PET-OMat-S (machine-learned potential) run on ordered Al0.5In0.5N (P-4m2, no. 115) finished: elastic Debye temperature = 544.0 K
LDA run on ordered Ge0.5Si2.5N4 (Pm, no. 6), neutral silicon vacancy (site 3 of 5), 28 atoms/cell (remark: doubtful: the moment doesn't fit the electron count, so bands are partly filled on this k-mesh) finished: net spin moment of the cell = 3.854 μB, largest spin moment on one atom = 0.930 μB
r2SCAN run on WO3 (Cmcm), neutral H interstitial, 32-atom cell finished: net spin moment of the cell = 1 μB
rev-vdW-DF2 run on FeSe (P4/nmm, no. 129) (remark: doubtful) finished: lattice constant a = 3.642 Å, lattice constant c = 5.471 Å, density = 6.169 g/cm³, mean distance to the nearest neighbour = 2.300 Å, mean spacing of the layers = 5.471 Å [lab value: a = 3.77 Å (tetragonal PbO-type, 300 K, powder XRD), density 6.7 g/cm³ (300 K)]